r2SCAN gives ThFe4P12 in Im-3 a heat of formation of -0.6 eV per atom.

r2SCAN predicts that ottemannite (S3Sn2) has a calculated density of 4.45 g cm⁻³, a formation energy with respect to competing phases of -1 meV per atom and a cohesive energy Ec of 3.57 eV per atom. In the lab, it shows a density of 4.806 g/cm³ (ottemannite, calculated from X-ray cell).

r2SCAN predicts that PrFe2Si2 in I4/mmm (no spin) has an average volume per atom of 16 Å3/atom. In experiments on PrFe2Si2 (I4/mmm), the volume is 16.21 Å³/atom (diffraction).

r2SCAN predicts that Br6NaRb2Ru in P-3m1, no. 164 has a calculated density of 3.85 g cm⁻³, a formation energy with respect to competing phases of 15 meV per atom and a cohesive energy Ec of 3.02 eV per atom.

PBEsol gives Bi2GeTe4 in R-3m, no. 166 a calculated lowest direct bandgap of 0.43 eV. In experiments on it, the band gap is 0.2 eV (0 K).

r²SCAN+U gives MnCl2 in I-42d a maximum on-site magnetic moment of 4.33 Bohr magnetons, a saturation magnetisation μ_0M_s of 0.00 T and a magnetic energy difference ΔE = E_other − EFM (lowest-energy other order) of -45.2 meV per magnetic atom.

r2SCAN predicts that LiHfNS in R-3m has a calculated density of 6.82 g cm⁻³, a formation energy with respect to competing phases of 52 meV per atom and a cohesive energy Ec of 5.68 eV per atom.

r2SCAN predicts that RbLi4NbO5 in P-1 has a heat of formation of -2.4 eV per atom.